Computed values

orthorhombic Sr₂Zn₃ intermetallic [Cmcm] by DFT (r2SCAN) => calculated band gap 0.00 eV
tetragonal InO (indium oxide) [I4/mmm] by G0W0 with spin-orbit coupling => calculated band gap 2.01 eV
orthorhombic TiSn₃O₈ (titanium tin oxide) [Cmmm] by evGW0 => calculated band gap 4.62 eV
Ti3Co2Ga3 [P-62m] by DFT (r2SCAN) => calculated band gap 0.00 eV
Ti4CuN2 [Cmcm] by DFT (r2SCAN) => calculated band gap 0.00 eV
orthorhombic CuHgSI [Pna2₁] by an optimally tuned hybrid with spin-orbit coupling => calculated band gap 1.98 eV
PbZrO4 [P2/c] by DD-r2SCANH with spin-orbit coupling => calculated band gap 3.87 eV
tetragonal ordered Hg₀.₅Cd₀.₂₅Zn₀.₂₅S [I4̄2m] by DD-r2SCANH with spin-orbit coupling => calculated band gap 1.53 eV
Sr3Bi5O12 [Ia-3d] by hybrid DFT (HSE06) => calculated band gap 0.00 eV
monoclinic MgAuInSe₃ (magnesium gold indium selenide) [Cm] by G0W0 with spin-orbit coupling => calculated band gap 0.55 eV
monoclinic LiBi₄Nb₃O₁₄ (lithium bismuth niobium oxide) [C2/c] by DD-r2SCANH with spin-orbit coupling => calculated band gap 4.13 eV [observed: band gap = 3.0 eV (UV-visible spectra)]
Sr3(BO3)2 [R-3c] by hybrid DFT (HSE06) => calculated band gap 6.21 eV